Cs2InAlCl6 (Fm-3m) by GGA-PBEsol -> volume per atom 30 Å^3/atom
monoclinic VWSi4 (C2/m) by GGA-PBE -> volume per atom 13 Å^3/atom
monoclinic Au3In2Bi (C2/m) by GGA-PBE -> volume per atom 24 Å^3/atom
orthorhombic GaTeCl (Pnnm) by PBE+D3(BJ) -> volume per atom 29 Å^3/atom [experimental value: volume = 28.80 Å³/atom (diffraction)]
Pd4Se4TeS3 (P1) by GGA-PBEsol -> volume per atom 21 Å^3/atom
tetragonal Ni4AgCuSb2 (P4/mmm) by LDA -> volume per atom 13 Å^3/atom
delafossite CuInO2 by r²SCAN -> volume per atom 14 Å^3/atom [experimental value: volume = 13.60 Å³/atom (diffraction)]
AuCd-type MoIr by PET-MAD-S 1.6 (machine-learned potential) -> volume per atom 15 Å^3/atom [experimental value: volume = 14.64 Å³/atom (diffraction)]
rhombohedral InGaSbBi (R3m) by LDA -> volume per atom 33 Å^3/atom
Al3In3Ga2P2As6 (Pm) by GGA-PBEsol -> volume per atom 24 Å^3/atom
Sn2SiGe3 (P3m1) by MACE-MPA-0 (machine-learned potential) -> volume per atom 26 Å^3/atom
monoclinic ordered CdS0.25Te0.25Se0.5 (Pm) by Stillinger-Weber (force field) -> volume per atom 28 Å^3/atom